First-principles data

DFT-r2SCAN run on Ru4Zn2SnGe (P4/mmm), neutral Zn-on-Ge antisite, 32-atom cell finished: mean outward shift of the defect site's first shell of neighbours = 0.055 Å, largest shift of a host atom = 0.073 Å
HISS run on orthorhombic Ga2AlN2P(100) surface (No. 44), 10.2 Å thick finished: electron affinity = 3.2 eV
r2SCAN+SOC run on Au6Cu3Ga2 (P-1) finished: density of states within about 0.4 eV of the Fermi level = 0.282 states/eV per atom
DFT (LDA) run on monoclinic Ag-Zn-Ga compound Ag6ZnGa5(010) surface (No. 12), 13.1 Å thick (remark: doubtful: it includes the strain energy of another functional's geometry) finished: surface energy = 0.9 J/m2
DFT-r2SCAN run on orthorhombic nickel platinum aluminum silicide (Ni2Pt2Al3Si5) (No. 42) finished: volume = 15 Å³/atom
optB88-vdW run on cubic Mo-Ni compound MoNi5 (No. 216) finished: density of states within about 0.4 eV of the Fermi level = 0.985 states/eV per atom
DFT-r2SCAN run on tetragonal Ag-Cu compound AgCu (No. 99), Au on the Ag site (AuAg) (site 2 of 5), 1-in-20 replacement finished: substitution energy = -0.3 eV
HSE06+D3(BJ) run on 4H(b)-TaSe2, vanadium on the Ta site (site 2 of 2), doped with 6.25% vanadium (remark: doubtful) finished: net spin moment of the cell = 6.496 μB
DFT-r2SCAN run on tetragonal Ta-Nb-Ru-Co compound TaNbRu5Co (No. 123), neutral Ru vacancy (VRu) (next to 4 Nb and 8 Ru), periodic cell with 32 atoms finished: density of states within about 0.4 eV of the Fermi level = 1.045 states/eV per atom
DFT-PBEsol run on orthorhombic Ba-Sr-Pd compound Ba2Sr3Pd (No. 71) finished: bulk modulus = 14 GPa
SevenNet-0 (machine-learned potential) run on orthorhombic manganese zirconium tungsten oxide (Mn2ZrWO8) (No. 65) (remark: not the ground state) finished: volume = 12 Å³/atom
DFT-PBEsol run on tetragonal potassium magnesium tin telluride (K2MgSnTe4) (No. 121) (remark: doubtful) finished: mean electronic relative permittivity = 7.647, long-wavelength refractive index (mean over directions) = 2.765
DFT-PBEsol run on trigonal La-Y-Zn-In compound LaYZn2In2 (No. 164) finished: elastic constant C33 = 82.63 GPa, elastic constant C44 = 51.52 GPa, Poisson's ratio (Hill average) = 0.228, longitudinal speed of sound in a polycrystal = 4.266 km/s, transverse speed of sound in a polycrystal = 2.531 km/s, elastic Debye temperature = 291.8 K
r2SCAN+D3(BJ) run on hexagonal titanium sulfide (TiS) (No. 194) finished: density of states within about 0.4 eV of the Fermi level = 0.583 states/eV per atom
DFT-r2SCAN run on triclinic Mo2AsS2 (No. 2), neutral S antisite on the As site (SAs), periodic cell with 30 atoms finished: mean outward shift of the defect site's first shell of neighbours = 0.021 Å, largest shift of a host atom = 0.133 Å
HISS run on monoclinic scandium hafnium cobalt silicide (ScHf2Co4Si4) (No. 12), Nb on the Hf site (NbHf), 1-in-6 replacement finished: density of states within about 0.4 eV of the Fermi level = 0.325 states/eV per atom
DFT-r2SCAN run on Ni2Cu (I41/amd), (001) surface, 5.2 Å film (remark: doubtful) finished: net moment = 0.5 μB/atom
DFT-PBEsol run on orthorhombic MgCdSSe(100) surface (No. 31), 10.4 Å thick finished: electron affinity = 3.9 eV
PBEsol+SOC run on Au7Ag2 (P-31m), (10-10) surface, 8.6 Å film finished: calculated band gap = 0.0 eV
r2SCAN+D3(BJ) run on epsilon-InSe (No. 187) finished: calculated band gap = 0.8 eV; vs expt.: band gap 1.31 eV (4 K, near-band-edge photoluminescence peak)
r2SCAN+D3(BJ) run on Sn3S4Se2 (C2/m) finished: mean spacing of the layers = 6.066 Å
DFT-PBEsol run on monoclinic Sr-Ga compound Sr5Ga2(001) surface (No. 15), 4.0 Å thick finished: work function = 2.6 eV
DFT-HSE06 run on tetragonal lanthanum iridium tin antimonide (LaIr2SnSb) (No. 129) (remark: doubtful: it includes the strain energy of another functional's geometry) finished: energy of formation = -0.8 eV/atom
DFT-HSE06 run on tetragonal Hf-Ta-Mo compound HfTa5Mo4(101) surface (No. 123), 6.3 Å thick finished: work function = 3.7 eV
DFT-PBEsol run on chalcopyrite ZnSnP2 (I-42d), Co substituting for Zn, 25% Co (remark: doubtful) finished: net spin moment of the cell = 0.359 μB, largest spin moment on one atom = 0.220 μB
DFT-r2SCAN run on monoclinic magnesium cadmium zinc sulfide (Mg2CdZnS4) (No. 8), (010) slab, 8.0 Å thick finished: surface energy = 0.5 J/m2
r2SCAN+SOC run on Ga3AlN2Sb2 (P1) finished: density of states within about 0.4 eV of the Fermi level = 0.158 states/eV per atom
DFT-PBEsol run on monoclinic Ti-Co-Ni compound Ti5Co6Ni (No. 12), neutral Co vacancy (VCo) (next to 5 Co, 2 Ni and 6 Ti), pure-element reservoirs, 24-atom supercell finished: defect formation energy = 0.8 eV
r2SCAN+SOC run on monoclinic hafnium zirconium phosphide (HfZr5P6) (No. 12), W on the Zr site (WZr) (site 3 of 3), 1-in-15 replacement (remark: doubtful: it includes the strain energy of another functional's geometry) finished: substitution energy = 3.9 eV
MVS run on Ba2Pd4GaSb3 (P-4m2) finished: density of states within about 0.4 eV of the Fermi level = 0.518 states/eV per atom
BEEF-vdW run on monoclinic ruthenium oxide (Ru2O5) (No. 12), (001) slab, 9.7 Å thick finished: surface energy = 0.6 J/m2
r2SCAN+D3(BJ) run on orthorhombic In3GaSe3S (No. 26) finished: mean electron mass = 0.14 m_e